We ran B3LYP on Mn₃Ta₂O₈ (space group I4₁/a, no. 88) and found that its computed band-gap energy is 3.89 eV.
We ran B3LYP on rutile OsO₂ and found that its computed band-gap energy is 0.64 eV.
When hexagonal ZnS (structure from r2SCAN relaxation) is calculated with G₀W₀@r2SCAN, plus r2SCAN's shift by spin-orbit coupling, the computed band-gap energy is 3.75 eV. When it is measured, the band gap is 3.91 eV (2H, 2 K, gap at Gamma).
When Li₃NiCoMnO₆ (space group C2, no. 5) is calculated with r2SCAN0, the computed band-gap energy is 4.68 eV.
When spinel CdIn₂O₄ (space group Fd3̄m, no. 227) (structure from r2SCAN relaxation) is calculated with CAM-B3LYP, the computed band-gap energy is 5.48 eV.
When wurtzite MgTe (space group P63mc) is calculated with hybrid DFT (HSE06), the computed band-gap energy is 3.30 eV. When it is measured, the band gap is 3.49 eV (β, wurtzite, direct).
We ran revTPSS on Bi12SiO20 (space group I23) and found that its computed band-gap energy is 2.47 eV. In experiments on Bi12SiO20 (I23), the band gap is 3.25 eV (sillenite, single crystal).
We ran hybrid DFT (HSE06) on Cd₄P₂I₃ (space group Pbca, no. 61) and found that its computed band-gap energy is 2.29 eV.
We ran PBEsol with ACBN0's U's on rock-salt AgCl (structure from r2SCAN relaxation) and found that its computed band-gap energy is 2.45 eV. When it is measured, the band gap is 3.33 eV (approximate).
We ran vdW-DF2 on wurtzite-derived Zn₂PN₃ and found that its computed band-gap energy is 2.16 eV. When Zn2PN3 (Cmc21) is measured, the optical gap is 3.7 eV (at an unstated temperature, by diffuse reflectance spectroscopy, on a powder).
We ran DFT (r2SCAN) on rhombohedral CsGeCl3 (space group R3m) and found that its computed band-gap energy is 2.36 eV.
When Zn₂In₂S₅ (space group R3m, no. 160) (geometry optimized at the r²SCAN+rVV10 level) is calculated with hybrid DFT (HSE06), the computed band-gap energy is 0.88 eV. In experiments on it, the band gap is 2.7 eV (IIIa, 300 K, direct, E perpendicular to c, absorption).